| crystal | symmetry | system | method | remark | result | measured |
|---|---|---|---|---|---|---|
| Pb<sub>3</sub>Ca | No. 221 | - | LDA | doubtful | DOS near E<sub>F</sub> (about ±0.2 eV) 0.474 states/eV per atom; mean Fermi speed 4.860 10⁵ m/s | - |
| Pb<sub>2</sub>MoS<sub>4</sub>Se<sub>2</sub> | No. 164 | - | rev-vdW-DF2 | doubtful: it relaxed to a cell whose proportions differ from the given one's by over 8% | DOS near E<sub>F</sub> (about ±0.2 eV) 0.597 states/eV per atom | - |
| NpS | No. 225 | - | OFR2 | - | DOS near E<sub>F</sub> (about ±0.2 eV) 1.902 states/eV per atom; mean Fermi speed 1.541 10⁵ m/s; spin polarization near the Fermi level 63.43 %; maximum site-projected spin moment 3.599 Bohr magnetons | ordered moment = 0.9 μB (for Np) |
| AgRh<sub>2</sub>Ge | No. 225 | - | PBEsol | - | DOS near E<sub>F</sub> (about ±0.2 eV) 0.423 states/eV per atom; mean Fermi speed 4.828 10⁵ m/s; Voigt–Reuss–Hill shear modulus 24.17 GPa; polycrystalline Young's modulus (Hill) 69.80 GPa; elastic stiffness coefficient c<sub>11</sub> 262.1 GPa; elastic stiffness coefficient c<sub>12</sub> 179.7 GPa | - |
| CrZr<sub>6</sub>Sb<sub>2</sub> | No. 189 | -1% uniaxial strain along [1-100] | LDA | - | DOS near E<sub>F</sub> (about ±0.2 eV) 0.920 states/eV per atom | - |
| NbV<sub>2</sub>Se<sub>4</sub>Te<sub>2</sub> | No. 187 | - | r²SCAN+rVV10 | - | DOS near E<sub>F</sub> (about ±0.2 eV) 0.358 states/eV per atom; spin polarization near the Fermi level 33.46 %; maximum site-projected spin moment 1.228 Bohr magnetons | - |
| Al<sub>5</sub>Cu<sub>3</sub>Ru | No. 119 | -2.4% uniaxial strain along [100] | PBEsol | - | DOS near E<sub>F</sub> (about ±0.2 eV) 0.465 states/eV per atom; ΔE vs. the undeformed cell 2.426 meV per atom; uniaxial stress (tension positive) -1.799 GPa | - |
| V5MoC4 | P4/m | - | HSE06 | - | DOS near E<sub>F</sub> (about ±0.2 eV) 0.318 states/eV per atom | - |
| SnGe9 | I-4m2 | - | PBEsol | - | DOS near E<sub>F</sub> (about ±0.2 eV) 0.037 states/eV per atom | - |
| AlPt<sub>7</sub> | No. 225 | - | LDA | doubtful | DOS near E<sub>F</sub> (about ±0.2 eV) 1.046 states/eV per atom | - |
| PTe | Cmcm | - | rev-vdW-DF2 | - | DOS near E<sub>F</sub> (about ±0.2 eV) 0.488 states/eV per atom | - |
| Au<sub>2</sub>Li<sub>7</sub> | No. 162 | - | BEEF-vdW | - | DOS near E<sub>F</sub> (about ±0.2 eV) 0.352 states/eV per atom | - |
| Fe<sub>3</sub>UB<sub>2</sub> | No. 191 | +1.5% biaxial strain in the (0001) plane | rSCAN | - | DOS near E<sub>F</sub> (about ±0.2 eV) 0.512 states/eV per atom; ΔE vs. the undeformed cell 8.212 meV per atom; mean biaxial stress (tension positive) 8.188 GPa | - |
| BaIrF6 | R-3m | +1.5% uniaxial strain along [11-20] | r²SCAN | - | DOS near E<sub>F</sub> (about ±0.2 eV) 0.700 states/eV per atom; spin polarization near the Fermi level -99.96 %; maximum site-projected spin moment 0.722 Bohr magnetons; uniaxial stress (tension positive) 0.835 GPa | - |
| Ru2PtNiAl4 | P4mm | - | HSE06 | - | DOS near E<sub>F</sub> (about ±0.2 eV) 0.237 states/eV per atom; Voigt–Reuss–Hill shear modulus 103.7 GPa; polycrystalline Young's modulus (Hill) 265.7 GPa; elastic stiffness coefficient c<sub>11</sub> 307.3 GPa; elastic stiffness coefficient c<sub>12</sub> 173.4 GPa; elastic stiffness coefficient c<sub>13</sub> 118.4 GPa | - |
| ThBi | R-3m | +2% uniaxial strain along [0001], other dimensions held | LDA | - | DOS near E<sub>F</sub> (about ±0.2 eV) 1.049 states/eV per atom; mean Fermi speed 5.605 10⁵ m/s | - |
| ordered Al<sub>0.5</sub>Ga<sub>0.5</sub>Te | No. 129 | -1.5% biaxial strain in the (001) plane, other dimensions held | rev-vdW-DF2 | doubtful: the k-mesh, or the interpolation on it, may be too coarse | DOS near E<sub>F</sub> (about ±0.2 eV) 0.434 states/eV per atom | - |
| RuAlMo<sub>4</sub>N<sub>2</sub> | No. 187 | -1.5% uniaxial strain along [11-20] | SCAN | - | DOS near E<sub>F</sub> (about ±0.2 eV) 0.588 states/eV per atom | - |
| B2 RuV | No. 221 | - | PBEsol | - | DOS near E<sub>F</sub> (about ±0.2 eV) 1.611 states/eV per atom; mean Fermi speed 3.093 10⁵ m/s | - |
| Fe<sub>4</sub>EuCaSi<sub>4</sub> | No. 65 | -3% biaxial strain in the (010) plane | AM05+U | - | DOS near E<sub>F</sub> (about ±0.2 eV) 0.923 states/eV per atom; spin polarization near the Fermi level -41.69 %; maximum site-projected spin moment 6.641 Bohr magnetons | - |
| Sc<sub>5</sub>Sb | No. 65 | - | PBEsol | - | DOS near E<sub>F</sub> (about ±0.2 eV) 1.534 states/eV per atom | - |
| ordered HgSnAs<sub>0.5</sub>Sb<sub>1.5</sub> | No. 5 | - | PBEsol | - | DOS near E<sub>F</sub> (about ±0.2 eV) 0.071 states/eV per atom | - |
| infinite-layer CuSrO<sub>2</sub> | - | at 2 GPa | PBEsol | - | DOS near E<sub>F</sub> (about ±0.2 eV) 0.176 states/eV per atom; mean Fermi speed 6.794 10⁵ m/s | - |
| MgInSnP | P4mm | - | PBEsol | - | DOS near E<sub>F</sub> (about ±0.2 eV) 0.357 states/eV per atom; mean Fermi speed 6.139 10⁵ m/s; elastic stiffness coefficient c<sub>11</sub> 67.00 GPa; elastic stiffness coefficient c<sub>12</sub> 47.80 GPa; elastic stiffness coefficient c<sub>13</sub> 15.24 GPa; elastic stiffness coefficient c<sub>33</sub> 12.58 GPa | - |